DFT results

Formula & Symmetry & Method & Remark & Average volume per atom [A^3/atom] & experiment \\
\hline
Zr$_{2}$VC & P6$_{3}$/mmc, #194 & PET-OMat-S (machine-learned potential) & - & 16 & - \\
TiCo$_{2}$Al$_{5}$ & I4/mmm, #139 & EAM (force field) & doubtful: it relaxed to a cell whose proportions differ from the given one's by over 8% & 15 & - \\
Hf$_{6}$CrSnPb & P-6, #174 & PET-OMat-S (machine-learned potential) & - & 21 & - \\
Fr$_{2}$Ag$_{4}$Cu$_{2}$Te$_{3}$S & Cm, #8 & PBEsol & - & 35 & - \\
Nb$_{2}$Sn$_{2}$Te$_{3}$S$_{3}$Se$_{2}$ & Cm, #8 & rev-vdW-DF2 & - & 26 & - \\
Ga$_{4}$InAsP$_{4}$ & C2, #5 & GFN1-xTB (tight binding) & - & 23 & - \\
Co$_{2}$ZnAl$_{3}$ & P4/mmm, #123 & PBEsol & - & 12 & - \\
Pt$_{3}$Ag$_{2}$Cu$_{2}$ & C2/m, #12 & r2SCAN & - & 15 & - \\
Zn$_{6}$S$_{5}$Se & P31m, #157 & HSE06 & - & 20 & - \\
WIrRhAl & I4/mmm, #139 & PBEsol & - & 14 & - \\
Ti$_{4}$RuAg & P4/mmm, #123 & PET-OMAD-S (machine-learned potential) & - & 16 & - \\
EuFe2Si2 & I4/mmm & PET-OMat-S (machine-learned potential) & - & 16 & - \\
Pd$_{7}$Cu$_{2}$ & C2/m, #12 & AM05 & - & 14 & - \\
Tl$_{3}$OAt & P6$_{3}$/mmc, #194 & PET-MAD-S 1.6 (machine-learned potential) & - & 31 & - \\
Rb$_{4}$AlIn$_{5}$ & I4mm, #107 & MACE-MPA-0 (machine-learned potential) & - & 39 & - \\
Po$_{4}$S$_{5}$O$_{3}$ & P-43m, #215 & PBEsol & - & 20 & - \\
Ga$_{8}$Te$_{3}$Se$_{5}$ & Cm, #8 & r²SCAN+rVV10 & - & 27 & - \\
NiAgRuCu$_{2}$Al$_{5}$ & Cm, #8 & PBEsol & - & 14 & - \\
In$_{3}$Ga$_{5}$Se$_{4}$S$_{4}$ & Pm, #6 & r²SCAN+D3(BJ) & - & 25 & - \\
CoAg$_{3}$Cu$_{2}$ & C2/m, #12 & EAM (force field) & - & 15 & - \\
Pt$_{2}$NiSi$_{4}$ & R-3m, #166 & r2SCAN & - & 15 & - \\
Ba2Cu2Cr2Te5S & Pm & r2SCAN & - & 27 & - \\
SnSO & Imma, #74 & HSE06 & - & 19 & - \\
AgAl$_{3}$ & P4/nmm, #129 & PET-OMAD-S (machine-learned potential) & - & 16 & - \\
Ta5Cr & C2/m & r2SCAN & - & 17 & - \\
Ir$_{3}$Rh$_{5}$Sn$_{4}$ & Pm, #6 & r2SCAN & - & 16 & - \\
CrFePd$_{2}$Pt$_{4}$ & P4/mmm, #123 & MACE-MPA-0 (machine-learned potential) & - & 15 & - \\
CoIn$_{2}$ & I4/mcm, #140 & r2SCAN & doubtful & 19 & CoIn2 (Fddd): volume = 18.46 Å³/atom (diffraction) \\
CaPtSi & P2$_{1}$3, #198 & SevenNet-0 (machine-learned potential) & - & 22 & - \\
Bi$_{3}$SbS$_{2}$Se$_{4}$ & Pm, #6 & rVV10 & - & 29 & - \\
Mg$_{4}$La$_{2}$PtCu & Amm2, #38 & PBEsol & - & 23 & - \\
HfZr$_{2}$NbS$_{8}$ & C2/m, #12 & r²SCAN+D3(BJ) & - & 22 & - \\